{"formula": "Al3BaPt", "sg": "#107", "xc": "LDA", "computed band gap E_g [eV]": 0.0}
{"formula": "Ag4GeSe6Si", "sg": "#8", "xc": "HSE06", "computed band gap E_g [eV]": 0.2}
{"formula": "Ag2CaSe2", "sg": "#139", "xc": "PBEsol", "lowest zone-center optical phonon frequency (negative if imaginary) [cm-1]": 43.66, "strong-absorption onset (α = 10 μm⁻¹) [eV]": 1.428, "reflectance R at λ = 589 nm [%]": 36.59, "refractive index at a wavelength of 589 nm": 3.372, "extinction coefficient at 589 nm": 1.469, "refractive index at a wavelength of 193 nm": 1.885}
{"formula": "Cs3HO4Te", "sg": "#215", "xc": "MACE-MPA-0 (machine-learned potential)", "mean atomic volume [Å3/atom]": 27}
{"formula": "Co5Li", "sg": "#123", "xc": "PET-OMat-S (machine-learned potential)", "bulk modulus K [GPa]": 106}
{"formula": "Ag2Au", "sg": "I4/mmm", "xc": "SCAN", "N(E) within ~0.2 eV of E_F [states/eV per atom]": 0.276, "mean carrier speed at the Fermi energy [10⁵ m/s]": 11.92}
{"formula": "CoPt3Si8", "sg": "#221", "xc": "r²SCAN", "mean atomic volume [Å3/atom]": 15}
{"formula": "Ba2La3N3O3Sr", "sg": "#8", "xc": "MACE-MPA-0+D3(BJ) (machine-learned potential)", "bulk modulus K [GPa]": 94}
{"formula": "As3ScSe6", "sg": "#160", "case": "with the lattice vectors of ScSb3Se6", "xc": "GW (G0W0 from PBEsol)", "computed band gap E_g [eV]": 0.7}
{"formula": "S2Sn", "sg": "#4", "xc": "PBEsol", "lowest zone-center optical phonon frequency (negative if imaginary) [cm-1]": 32.19}
{"formula": "La4Te2Se2HF3", "sg": "Cm", "xc": "HSE06", "maximum phonon frequency at Γ (simulation cell) [cm-1]": 940.2, "mixing energy relative to La2TeSeH2 and La2TeSeF2 in the P-6m2 structure [meV/atom]": 2.826}
{"formula": "A15 Nb3Rh", "case": "+1% [110] uniaxial strain", "xc": "r²SCAN+SOC", "mean atomic volume [Å3/atom]": 17, "lab value": "unstrained Nb3Rh (Pm-3n): volume 16.73 Å³/atom (diffraction)"}
{"formula": "Zn3S2Se", "sg": "I-4m2", "case": "-1% biaxial strain in the (100) plane", "xc": "PBEsol", "strain energy [meV/atom]": 2.235, "average in-plane stress (tensile positive) [GPa]": -1.396}
{"formula": "TiNbMoSi5", "sg": "P4/mmm", "xc": "PBEsol", "remark": "doubtful: the cell is unstable against strain in DFT", "elastic constant C11 [GPa]": 124.7, "elastic constant C12 [GPa]": 186.7, "elastic constant C13 [GPa]": 131.4, "elastic constant C33 [GPa]": 217.5, "elastic constant C44 [GPa]": 37.78}
{"formula": "AlIn2LuS2Se4", "sg": "#1", "xc": "MACE-MPA-0+D3(BJ) (machine-learned potential)", "bulk modulus K [GPa]": 66}
{"formula": "InSc2Zn", "sg": "#63", "xc": "HSE06", "Voigt–Reuss–Hill shear modulus [GPa]": 40.36, "Young's modulus (Voigt–Reuss–Hill average) [GPa]": 102.8, "Voigt-Reuss-Hill Poisson ratio ν_VRH": 0.273, "speed of sound (longitudinal, polycrystalline) [km/s]": 4.883, "polycrystalline transverse sound velocity [km/s]": 2.728, "Debye temperature derived from elastic moduli [K]": 329.4}